First-principles data

ZrS₂ in P6₃mc, in the unit cell of ZrSe₂
functional: HSE06+D3(BJ)
calculated direct band gap: 2.454 eV
G_Hill: 18.63 GPa
Young's modulus (Voigt–Reuss–Hill average): 43.38 GPa
second-order elastic constant C11: 120.4 GPa
second-order elastic constant C12: 17.16 GPa
second-order elastic constant C13: -0.28 GPa

GaAl₄PAs₄ in R3m, in the unit cell of InAl₄PAs₄
functional: HSE06
calculated direct band gap: 1.991 eV

InF₃ in R3̄c, (0001) biaxial strain, ε = -1.5%
functional: PBE0@PBE
calculated direct band gap: 7.179 eV
expt.: unstrained InF3 (R-3c): band gap 8.2 eV

WO3 in P-421m, +1% biaxial strain in the (110) plane
functional: r²SCAN
calculated direct band gap: 1.455 eV
expt.: unstrained WO3 (P21/c): smallest direct gap 3.5 eV (direct optical gap, photoelectrochemical)

InS in P6₃/mmc, P = 8 GPa
functional: HSE06+D3
calculated direct band gap: 2.150 eV
orientationally averaged effective hole mass (harmonic average): 0.394 m₀
expt.: InS (orthorhombic, Pnnm) at ambient pressure: smallest direct gap 2.58 eV (single crystal, 10 K, optical absorption)

POCl₃ in Pmn2₁, P = 4.5 GPa
functional: GW (G0W0 from HSE06)
calculated direct band gap: 8.304 eV
median energy of optical excitations: 14.10 eV

Si5Ge4Sn in Imm2, at 4 GPa
functional: GW (G0W0 from HSE06)
calculated direct band gap: 0.622 eV

C₁₈H₁₄O₂Se₂ in P1̄, (010) biaxial strain, ε = -0.75%
functional: evGW0@r²SCAN
calculated direct band gap: 2.424 eV

NaBrF₂ in R3̄m, P = 10 GPa
functional: PBE0
calculated direct band gap: 3.255 eV

Cs2SrZn2S4 in C2/m
functional: RS-DDH
calculated direct band gap: 4.035 eV

Pb₃Hg₃S₂Se₄ in Cm
functional: r²SCAN
calculated direct band gap: 0.883 eV

MgCu2SiSSe3 in Cm, +1.6% biaxial strain in the (001) plane, other dimensions held
functional: HSE06
calculated direct band gap: 2.080 eV
orientationally averaged effective hole mass (harmonic average): 0.510 m₀
strain-induced change in total energy: 4.882 meV per atom
average of the two in-plane principal stresses (tension taken as positive): 2.200 GPa

ScZrNO₂ in Imma
functional: HSE06
calculated direct band gap: 1.293 eV
median energy of optical excitations: 7.136 eV

C₇H₉N in C2/c
functional: B1WC
calculated direct band gap: 5.139 eV

In₆WO₁₂ in R3̄, uniaxial strain ∥ [0001]: +1.2%
functional: r²SCAN
calculated direct band gap: 2.684 eV

CaBi₂S₄ in I422
functional: GW (G0W0 from HSE06)
calculated direct band gap: 1.580 eV